DFT results

At the SCAN level, cubic GaAl2K [F-43m] shows a volume of 21.8 A^3/atom.
At the PET-OMat-S (machine-learned potential) level, an isolated sheet of As4P3Br3 (uniaxial ε = -2.4% along the shortest lattice translation) shows an energy relative to the unstrained structure of 3.719 meV per atom and a uniaxial stress (tension positive) of -1.122 N/m.
According to HSE06@PBE, trigonal Mo2W2S3Se5 [P3m1] (-3% biaxial strain parallel to (0001)) has a computed band gap of 1.12 eV.
According to CHGNet 0.3.0 (machine-learned potential), cubic Mn [Im-3m] has a volume of 10.9 A^3/atom. Experiment gives Mn (I-43m) a volume of 12.21 Å³/atom (298 K, diffraction).